Computed values

We ran HSEsol on CoCuPd8 (space group Cmmm) and found that its atomic volume is 14.0 Å3/atom.

We ran PBEsol+D3(BJ) on CsBaGaCl6 (space group P312) and found that its atomic volume is 33.6 Å3/atom.

When Sr2IrCd (space group Cm) (+2.25% biaxial strain in the (001) plane) is calculated with r2SCAN meta-GGA, the atomic volume is 36.6 Å3/atom.

We ran r2SCAN meta-GGA on orthorhombic In$_{3}$SbP$_{3}$As (space group Amm2) and found that its atomic volume is 25.9 Å3/atom.

We ran DFT-LDA on cubic molybdenum (space group Im-3m) (-1.6% isotropic strain within the (110) plane) and found that its atomic volume is 14.8 Å3/atom. Experiment gives unstrained Mo (Im-3m) a volume of 15.59 Å³/atom (diffraction).

We ran HSE06 hybrid DFT on tetragonal Mn$_{3}$VNb$_{2}$ (space group P4/mmm) and found that its atomic volume is 13.3 Å3/atom.

When tetragonal Ga$_{2}$CuV (space group P4/mmm) is calculated with r²SCAN+D3(BJ)-ATM, the atomic volume is 13.2 Å3/atom.

When orthorhombic PtMo$_{3}$Nb$_{4}$ (space group Pmmm) (+3% isotropic strain within the (001) plane) is calculated with r²SCAN+SOC, the atomic volume is 17.2 Å3/atom.

When trigonal NiAsTe (space group P3m1) is calculated with BEEF-vdW, the atomic volume is 21.2 Å3/atom.

We ran DFT (PBEsol) on trigonal NbSi$_{5}$C$_{6}$ (space group P3m1) and found that its atomic volume is 11.0 Å3/atom.

We ran PET-OMAD-S (machine-learned potential) on tetragonal aluminum thiophosphate (space group I-4) and found that its atomic volume is 22.0 Å3/atom. In experiments on AlPS4 (P222), the volume is 23.99 Å³/atom (diffraction).

We ran r²SCAN+rVV10 on orthorhombic GaScTe$_{3}$ (space group Cmc2$_{1}$) and found that its atomic volume is 31.1 Å3/atom.

We ran r2SCAN meta-GGA on behierite (BTaO$_{4}$) and found that its atomic volume is 8.8 Å3/atom. In the lab, BTaO4 (I41/amd) shows a volume of 8.82 Å³/atom (diffraction).

When LaPd2Ga (space group R-3m) is calculated with HSE06 hybrid DFT, the atomic volume is 20.8 Å3/atom.

We ran r²SCAN+D3(BJ) on trigonal Cs$_{6}$OS$_{2}$ (space group P-3m1) and found that its atomic volume is 35.8 Å3/atom.

When monoclinic Nb$_{2}$Ba$_{2}$O$_{7}$ (space group C2/m) (-1.5% strain applied along the [010] axis) is calculated with DFT (PBEsol), the atomic volume is 19.9 Å3/atom.

We ran DFT (PBEsol) on rhombohedral CaLi$_{4}$N$_{2}$ (space group R-3m) and found that its atomic volume is 12.0 Å3/atom.

We ran PET-OMat-S (machine-learned potential) on rhombohedral Mo$_{2}$V$_{3}$ (space group R-3m) (-1.5% strain applied along the [0001] axis) and found that its atomic volume is 14.3 Å3/atom.

When orthorhombic AgCd$_{3}$NbTa$_{5}$ (space group Amm2) is calculated with PET-MAD-S 1.6 (machine-learned potential), the atomic volume is 18.6 Å3/atom.

We ran r²SCAN+D4 on cubic CaSr$_{3}$O$_{4}$ (space group P-43m) and found that its atomic volume is 20.5 Å3/atom.

We ran HSE06 hybrid DFT on SrCaBi3 (space group C2/c) and found that its atomic volume is 34.0 Å3/atom.

When orthorhombic Mo$_{4}$W$_{3}$Ta (space group Pmmm) (-1.5% isotropic strain within the (100) plane) is calculated with PET-OMat-S (machine-learned potential), the atomic volume is 15.9 Å3/atom.

When Rb2AuF (space group Cmcm) is calculated with r²SCAN+SOC, the atomic volume is 30.0 Å3/atom.

When tetragonal Zn$_{3}$BeTe$_{4}$ (space group P-4m2) is calculated with OFR2, the atomic volume is 26.4 Å3/atom.

When tetragonal PdRhTi$_{4}$ (space group P4/mmm) (-1% isotropic strain within the (001) plane) is calculated with HSE06 hybrid DFT, the atomic volume is 15.4 Å3/atom.

We ran optB88-vdW on orthorhombic Tl$_{3}$H$_{2}$F (space group Immm) (pressurized to 1.5 GPa) and found that its atomic volume is 20.2 Å3/atom.

When delafossite CuScO$_{2}$ (space group R-3m) is calculated with PET-OMAD-S (machine-learned potential), the atomic volume is 12.6 Å3/atom. Measurements on it find a volume of 12.75 Å³/atom (diffraction).

We ran PET-OMat-S (machine-learned potential) on tetragonal BiSnBa$_{2}$ (space group P4/mmm) and found that its atomic volume is 38.6 Å3/atom.

We ran r2SCAN meta-GGA on InAl2AsPSb (space group C2) and found that its atomic volume is 25.7 Å3/atom.

We ran HSE06 hybrid DFT on ScZrIr2 (space group C2/m) and found that its atomic volume is 17.1 Å3/atom.

When tetragonal Ru$_{2}$MoNb$_{3}$ (space group P4/mmm) is calculated with WC, the atomic volume is 15.9 Å3/atom.

We ran HSE06 hybrid DFT on rhombohedral rubidium hafnium chloride (space group R-3) and found that its atomic volume is 30.5 Å3/atom.